Simulation summary

PBE+D3 predicts that a two-dimensional (2D) nanosheet of Sn2SSe3 [#6] (2 monolayers) (remark: doubtful) has an ionization potential of 6.41 eV.
DFT-PBEsol gives the ZrNbCN (11-20) surface [#160] (9.6 Å thick layer) a surface energy σ of 2.94 J/m².
DFT-PBEsol predicts that Au3SbS3 [#161] has a calculated density of 9.029 g/cm³, a mean nearest-neighbour (NN) spacing of 2.351 Å, an a-axis lattice constant of 10.54 Å, a lattice parameter c of 9.272 Å and an average distance between Sb and its 3 nearest neighbours of 2.579 Å.
DFT-PBE gives the (11-20) surface of Fe2SeTe [P-6m2] (8.0 Å film) a computed band gap of 0.00 eV.
MACE-MPA-0+D3(BJ) (machine-learned potential) gives a two-dimensional (2D) nanosheet of SnPtS2Se2 [#10] (3 monolayers) an energy of cleavage of 0.53 J/m².
DFT-PBEsol predicts that Ta on the Mo site (Ta_Mo) in molybdenum diarsenide (MoAs2) [#12] (25% Ta-doped) has an a-axis lattice constant of 9.129 Å, a b-axis length of 3.307 Å, a lattice parameter c of 7.690 Å, a mean distance between the dopant and its 11 nearest neighbours of 2.807 Å and an atomic volume change ΔΩ/Ω0 of 1.778 %.
r2SCAN+rVV10 gives the Na3LiAgCl3Br2 (1 0 0) surface [#44] (7.9 Å thick layer) a computed band gap of 2.87 eV.
DFT-PBEsol gives the LaIrP (1 1 0) surface [#109] (7.3 Å thick layer) a mean nearest-neighbour (NN) spacing of 2.524 Å, an extent of the slab's atomic coordinates along the surface normal of 5.675 Å and a minimum atomic pair distance r_min of 2.265 Å.
vdW-DF-C09 predicts that the TlYS2 (11-20) surface [#166] (7.9 Å thick layer) has an ionization potential of 4.59 eV.
DFT-r2SCAN predicts that Pb5Se4Te [#12] (remark: doubtful: it includes the strain energy of another functional's geometry) has an enthalpy of formation of -0.65 eV atom⁻¹.
revPBE gives Cs2Se3 [#36] an effective mass of electrons of 0.56 m_0.
DFT-PBEsol gives the CoCuAl (1 1 0) surface [#107] (8.0 Å thick layer) a surface energy σ of 2.05 J/m².
DFT-PBE gives MgZn4S4Se [#160] a computed band gap of 1.71 eV.
DFT-HSE06 predicts that Mg2CdZn3O6 [#5] (remark: doubtful: it includes the strain energy of another functional's geometry) has a ΔE_mix vs. P-4m2 MgZnO2 and P-4m2 CdZnO2 of 2.369 meV/atom.
DFT-PBEsol predicts that the (010) surface of BaN2 [C2/c] (8.7 Å film) has a WF of 1.86 eV.
PBE+D3(BJ) gives a neutral Te-on-Mo antisite in WMoS3Te [P3m1] (24-atom cell) a mean radial displacement of the defect's first coordination shell (positive outward) of 0.212 Å and a largest displacement of a host atom of 0.294 Å.
r2SCAN+D3(BJ) gives As substituting for Se (site 3 of 4) in TaNbW2Se8 [Pmm2] (1 in 16) a N(E) within ~0.4 eV of EF of 0.344 states/eV per atom.
PET-OMAD-S (machine-learned potential) predicts that cubic caesium silver bismuth bromide has a volume of 35.0 Å3/atom.
DFT-PBEsol predicts that the SrAs2O6 (11-20) surface [#162] (7.4 Å thick layer) has a surface energy σ of 0.96 J/m².
In experiments on EuAg5 (P6/mmm), the volume is 21.17 Å³/atom (diffraction). MACE-MPA-0 (machine-learned potential) gives EuAg5 [#191] a volume of 22.2 Å3/atom.
PBE+D2 predicts that Ga6InAlN8 [#111] has a computed widest gap in the density of states around EF of 1.613 eV and a computed energy gap between occupied and unoccupied states of 1.613 eV.
Experiment gives Ge2SSe (alloy, Pnma) an ionisation energy of 5.6 eV (XPS). MS2 gives a sheet of Ge2SSe [P21/m] (3 layers) an ionization potential of 4.82 eV.
DFT-r2SCAN gives the Fe2PtNi9 (0001) surface [#164] (12.4 Å thick layer) a net spin moment of 1.11 μ_B/atom.
DFT-HSE06 predicts that MnCdV2O7 [#5] has a largest local spin magnetic moment μ_spin of 4.135 μB.
MACE-MPA-0 (machine-learned potential) gives N substituting for O (1-fold site) in Zn4SnSiO8 [F-43m] (1 in 32) a substitution energy E_sub of 4.02 eV.
PBE+D3(BJ) predicts that Bi2Sb6SeS5Te6 [#6] has an enthalpy of formation of -0.25 eV atom⁻¹.
PBE+D3(BJ) gives a two-dimensional (2D) nanosheet of diantimony tritelluride (Sb2Te3) [#166] (1L) a mean nearest-neighbour (NN) spacing of 3.024 Å, a thickness excluding van der Waals radii of 7.407 Å and an a-axis lattice constant of 4.240 Å.
PBE+D3(BJ) gives Li on the Be site (Li_Be) (site 1 of 2) in Be3ZnO4 [#121] (doped at 1 in 15, biaxially strained by +0.5% in the (001) plane) a total magnetization of the cell of 1 μB and a largest local spin magnetic moment μ_spin of 0.109 μB.
DFT-PBE predicts that a neutral N vacancy (V_N) in gallium mononitride (GaN) (36-atom cell, N-rich growth conditions) (remark: doubtful: it includes the strain energy of another functional's geometry) has a defect formation enthalpy ΔHf of 3.30 eV.
DFT-PBEsol predicts that the (11-20) surface of MgCd2ZnS4 [P3m1] (10.0 Å film) has an ionization potential of 6.03 eV.
DFT-PBE predicts that Cr3Mo [#225] has a calculated density of 8.263 g/cm³, a mean nearest-neighbour (NN) spacing of 2.543 Å, an a-axis lattice constant of 5.873 Å, an average distance between Cr and its 8 nearest neighbours of 2.543 Å and an average distance between Mo and its 8 nearest neighbours of 2.543 Å.
WC gives a (100)-oriented film of Ag3Sn (t ≈ 7 Å, outermost Ag atoms replaced with Cu) a WF of 4.52 eV.